With HSE06, we obtain for MgAlTe2Br (space group P3m1) a calculated band gap E_g of 1.93 eV.
With HSE06, we obtain for α-silver vanadium trioxide a calculated band gap E_g of 3.13 eV.
With HSE06, we obtain for sulvanite-type copper niobium sulfide a calculated band gap E_g of 2.68 eV.
With r2SCANh, we obtain for ZnP2 (space group Pna21) a calculated band gap E_g of 2.19 eV. When ZnP2 (P41212) is measured, the band gap is 2.21 eV (optical spectra).